Calculated properties

We ran r2SCANh on CaZn2P2 [P-3m1] and found that its lattice parameter a is 4.018 Å and its unit cell dimension c is 6.813 Å. In experiments on it, a = 4.038, c = 6.836 Å (diffraction).
We ran r2SCANh on skutterudite Ru4EuSb12 and found that its T_Debye is 292 K. In the lab, it shows a Debye temperature of 262 K (filled skutterudite, single crystal, calorimetric, with separate Einstein mode).
We ran r2SCAN+D4 on Mn5Si3-type Y5Si3 and found that its mean atomic volume is 24.6 Å³ per atom.
When cubic Laves phase Cr2Nb is calculated with revTPSS, the ΔE_f is -0.01 eV atom⁻¹. In experiments on Cr2Nb (Fd-3m), the formation enthalpy is -20.9 kJ/mol (cubic, 298 K).
We ran PET-OMATPES (a learned potential that was trained on r2SCAN), at its own relaxed structure and not DFT's on B19 TiPt [Pmma] and found that its ΔE_f is -1.02 eV atom⁻¹.
We ran r²SCAN on dhcp lanthanum and found that its spin magnetic moment of La is 0.00 μ_B.
When europium diselenide (EuSe2) [I4/mcm] is calculated with revPBE, the lattice parameter a is 6.440 Å and the unit cell dimension c is 7.838 Å. When it is measured, a = 6.396, c = 7.859 Å (tetragonal, single crystal, 273 K, single-crystal X-ray diffraction).
We ran r²SCAN on hcp cadmium [P6_3/mmc] and found that its compressional wave velocity v_p is 3.05 km/s, its transverse elastic wave velocity is 1.66 km/s and its T_Debye is 186 K. When it is measured, the longitudinal speed of sound is 2.8 km/s, the transverse speed of sound is 1.5 km/s (polycrystal, 293 K) and the Debye temperature is 210 K (compiled low-temperature limit).
We ran vdW-DF3-opt2 on calcium fluoride phosphate (Ca5(PO4)3F) [P6_3/m] and found that its ΔE_f is -3.19 eV atom⁻¹. Measurements on Ca5(PO4)3F (P63/m) find a formation enthalpy of -13843 kJ/mol for Ca10(PO4)6F2 (apatite).
We ran r2SCAN+rVV10 on Sr2SnS3F2 [Pnma] and found that its mean atomic volume is 20.6 Å³ per atom. When it is measured, the volume is 20.79 Å³/atom (diffraction).
We ran r2SCAN+rVV10 on ZrCuRbSe3 [Cmcm] and found that its ΔE_f is -1.33 eV atom⁻¹.
When scheelite-type calcium molybdate [I4_1/a] is calculated with PBE, the theoretical smallest direct gap is 3.39 eV. Experimentally, CaMoO4 (I41/a) has a band gap of 3.79 eV (tetragonal scheelite, powder, UV-vis diffuse reflectance).